gamma-CsPbI3 (space group Pnma) / HSE06 hybrid DFT / lowest optical phonon at the zone centre (negative if imaginary) 14.72 cm⁻¹
monoclinic AlGaInAs$_3$ (space group Cc) / r2SCAN meta-GGA / lowest optical phonon at the zone centre (negative if imaginary) 55.65 cm⁻¹
zinc blende BN, ε_[001] = +1%, uniaxial / r2SCAN meta-GGA / lowest optical phonon at the zone centre (negative if imaginary) 1030 cm⁻¹ / mean electronic relative permittivity 4.462 / long-wavelength refractive index (mean over directions) 2.112 / birefringence (extraordinary less ordinary index) 0.013; vs expt.: unstrained BN (hexagonal layered (hBN), P63/mmc): size of the birefringence 0.9 (single crystal, at 250 nm, optically negative, imaging spectroscopic ellipsometry); unstrained BN (zinc blende, F-43m): refractive index 2.1 (300 K, infrared); unstrained BN (zincblende, F-43m): electronic permittivity 4.5
V4FeW3 (space group Im-3m), +5.4% shear strain between [110] and [001] / r2SCAN meta-GGA / lowest optical phonon at the zone centre (negative if imaginary) 138.1 cm⁻¹
Mo3PdSe8 (space group R-3) / DFT (PBEsol) / lowest optical phonon at the zone centre (negative if imaginary) 80.65 cm⁻¹
SnHfO4 (space group Pmmm) / HISS / lowest optical phonon at the zone centre (negative if imaginary) 68.44 cm⁻¹
tetragonal InTaZr$_2$ (space group P4/mmm) / PET-OMat-S (machine-learned potential) / lowest optical phonon at the zone centre (negative if imaginary) 111.0 cm⁻¹
tetragonal TlLi$_2$PO$_4$ (space group I$\bar{4}$2m) / r2SCAN meta-GGA / lowest optical phonon at the zone centre (negative if imaginary) 52.99 cm⁻¹
2H-NbSe$_2$, under biaxial strain of +1.5% in the (0001) plane / GFN1-xTB (tight binding) / lowest optical phonon at the zone centre (negative if imaginary) -39.99 cm⁻¹
BaBS3 (space group P1) / SevenNet-0 (machine-learned potential) / lowest optical phonon at the zone centre (negative if imaginary) 34.90 cm⁻¹
Cs2Sn2Cl5I (space group Amm2) / r2SCAN meta-GGA / lowest optical phonon at the zone centre (negative if imaginary) -76.06 cm⁻¹
Mg3Pd2AuGa3 (space group P-62m) / DFT (PBEsol) / lowest optical phonon at the zone centre (negative if imaginary) 78.64 cm⁻¹ / resistivity from phonons at 300 K (in the basal plane) 13.09 μΩ cm / resistivity from phonons at 300 K (along c) 17.78 μΩ cm / electron-phonon coupling constant λ 0.345 / electrons' mean free path at 300 K 11.42 nm
tetragonal Ga$_2$ZrLuLa (space group I$\bar{4}$m2), at 2 GPa / PET-OMat-S (machine-learned potential) / lowest optical phonon at the zone centre (negative if imaginary) 63.02 cm⁻¹
trigonal GaKO$_2$ (space group P$\bar{3}$m1) / PET-MAD-S 1.6 (machine-learned potential) / lowest optical phonon at the zone centre (negative if imaginary) 95.71 cm⁻¹ / mean lattice thermal conductivity at 300 K 8.393 W/(m K) / lattice thermal conductivity across the c axis at 300 K 8.754 W/(m K) / lattice thermal conductivity along the c axis at 300 K 7.671 W/(m K) / mean lattice thermal conductivity at 300 K with a single isotope of each element 8.447 W/(m K)
monoclinic BiCaBO$_4$ (space group C2/m) / SevenNet-l3i5 (machine-learned potential) / lowest optical phonon at the zone centre (negative if imaginary) -29.44 cm⁻¹
tetragonal CuAuZr (space group I4mm) / SevenNet-0 (machine-learned potential) / lowest optical phonon at the zone centre (negative if imaginary) 110.2 cm⁻¹
Zr2NbAu (space group P4/mmm) / r2SCAN meta-GGA / lowest optical phonon at the zone centre (negative if imaginary) 99.68 cm⁻¹
tetragonal Sn$_3$Si$_7$ (space group I$\bar{4}$m2) / DFT (PBEsol) / lowest optical phonon at the zone centre (negative if imaginary) 29.59 cm⁻¹
Li2ZnGeS4 (space group I-42m) / PET-MAD-S 1.6 (machine-learned potential) / lowest optical phonon at the zone centre (negative if imaginary) 110.1 cm⁻¹
orthorhombic BiBa$_4$AsO$_8$ (space group Cmmm), ε_[100] = +1.5%, uniaxial / HSE06 hybrid DFT / lowest optical phonon at the zone centre (negative if imaginary) -41.16 cm⁻¹
monoclinic PtHgCl$_6$ (space group C2/m), ε_[001] = -3%, uniaxial / rVV10 / lowest optical phonon at the zone centre (negative if imaginary) 42.85 cm⁻¹
rhombohedral AsSeCl (space group R3m) / rev-vdW-DF2 / lowest optical phonon at the zone centre (negative if imaginary) 109.8 cm⁻¹ / mean lattice thermal conductivity at 300 K 3.704 W/(m K) / lattice thermal conductivity across the c axis at 300 K 4.980 W/(m K) / lattice thermal conductivity along the c axis at 300 K 1.152 W/(m K) / mean lattice thermal conductivity at 300 K with a single isotope of each element 3.738 W/(m K)
monoclinic RbCsHOI (space group Cm) / SevenNet-l3i5 (machine-learned potential) / lowest optical phonon at the zone centre (negative if imaginary) 26.00 cm⁻¹
tetragonal Ni$_2$BaP$_2$ (space group I4/mmm), under biaxial strain of +3.6% in the (001) plane, other dimensions fixed / HSE12 (remark: doubtful: it relaxed to a cell whose proportions differ from the given one's by over 8%) / lowest optical phonon at the zone centre (negative if imaginary) -70.13 cm⁻¹